Simulation summary

Formula & Symmetry & System & Method & Remark & Atomic volume [Å³ per atom] & observed \\
\hline
Na3SbS2Se2 & Fmm2 & - & GGA-PBEsol & - & 24.2 & - \\
ScB4N5 & I-4m2 & - & DFT-LDA & - & 7.0 & - \\
cubic double perovskite strontium aluminum niobate & - & - & GGA-PBEsol & - & 11.7 & - \\
TiPtS$_2$Se$_2$ & P3m1 & uniaxial strain ε = -2% along [1$\bar{1}$00] & r2SCAN+D3(BJ) & - & 20.5 & - \\
CdZn$_3$O$_4$ & Amm2 & - & GGA-PBEsol & - & 13.4 & - \\
Co$_5$Al & Cmmm & - & r²SCAN & - & 11.2 & - \\
Mg2ZnCo2O5 & Imm2 & - & HISS & - & 11.8 & - \\
CaY2SnO6 & R3 & +4.5% biaxial strain in the (10-10) plane & GGA-PBEsol & - & 14.5 & - \\
PtAg$_3$ & Pm$\bar{3}$m & under 4 GPa & r²SCAN & - & 16.2 & - \\
Ba$_2$FeTaO$_6$ (barium iron tantalate) & Fm$\bar{3}$m & - & HSE & not the ground state & 13.3 & - \\
ScHfRuFe & F$\bar{4}$3m & - & GGA-PBEsol & - & 15.4 & - \\
Mo$_5$Al & Cmmm & - & HSE & - & 15.2 & - \\
Zr$_3$Ti$_6$C$_2$N & C2/m & - & GGA-PBEsol & - & 15.2 & - \\
2H-WTe2 & P63/mmc & -0.8% uniaxial strain along [0001] & rVV10 & - & 26.5 & - \\
BaSrSn$_2$N$_4$ & I$\bar{4}$ & uniaxial strain ε = +1% along [110] & r2SCAN+rVV10 & - & 17.5 & - \\
ZrTa$_2$NbB$_4$ & Pmm2 & - & r²SCAN & - & 11.8 & - \\
W2Nb2GeSi7 & P4mm & - & MACE-MPA-0 (machine-learned potential) & - & 14.3 & - \\
Cu$_2$Al$_2$SeS$_3$ & C2 & uniaxial strain ε = +1% along [010] & GGA-PBEsol & - & 18.8 & - \\
AgPN$_2$ & I$\bar{4}$2d & under 4 GPa & PET-OMAD-S (machine-learned potential) & - & 10.7 & - \\
Be2Mg2STe3 & P-4m2 & - & MS0 & - & 25.3 & - \\
ZrTiMoPd & F$\bar{4}$3m & - & DFT-LDA & - & 16.0 & - \\
SrTiNiAs$_2$ & I$\bar{4}$m2 & - & r²SCAN & - & 20.3 & - \\
15R-silicon carbide & - & under 15 GPa & GFN1-xTB (tight binding) & - & 10.6 & SiC (P3m1) at ambient pressure: volume 10.34 Å³/atom (diffraction) \\
CuGeAsSe & R3m & - & vdW-DF-cx & - & 22.4 & - \\